yttrium bismuth oxide Y₂BiO₂ [I4/mmm]
functional: PBEsol
V/N: 20 A^3/atom

intermetallic NbCo₅ [Cmmm]
functional: r2SCAN
V/N: 12 A^3/atom

silver tetrathiophosphate [Pmn2₁], +1.5% isotropic strain within the (001) plane
functional: HSE06
maximum first-shell P–neighbour separation r_max: 2.068 Å
out-of-plane strain normal to (001): -1.275 %

B2 cesium bromide
functional: PET-OMAD-S (machine-learned potential)
bulk modulus B: 15 GPa
measured: bulk modulus 15.6 GPa (adiabatic)

Mg2AlIn3O8 [R-3m]
functional: PBEsol
low-frequency dielectric constant: 10

ZrTaZn4 [F-43m]
functional: MACE-MPA-0 (machine-learned potential)
remark: without LO-TO splitting
top zone-centre optical mode: 250 cm^-1

ZnCd₂SeTe₂ [P3m1]
functional: PET-OMAD-S (machine-learned potential)
heat of formation: -0.4 eV per atom

4H-zinc sulphide [P6₃mc], under 5 GPa pressure
functional: evGW@r2SCAN
theoretical direct band gap: 4.327 eV
measured: ZnS (4H, P63mc) at ambient pressure: band gap 3.85 eV

Cs₃SO₄F [P-43m]
functional: r2SCAN
remark: doubtful
orientationally averaged effective hole mass (harmonic average): 2.944 m0

lithium orthoniobate [I4/mmm], +1.5% isotropic strain within the (110) plane
functional: r2SCAN
out-of-plane strain normal to (110): -0.667 %

indium silicide In₂Si [I4/mcm]
functional: PBEsol
V/N: 22 A^3/atom

sodium indium phosphide Na₃InP₂ [Ibam], -2% isotropic strain within the (001) plane
functional: PBEsol
V/N: 24 A^3/atom
measured: unstrained Na3InP2 (P21/c): volume 22.15 Å³/atom (diffraction)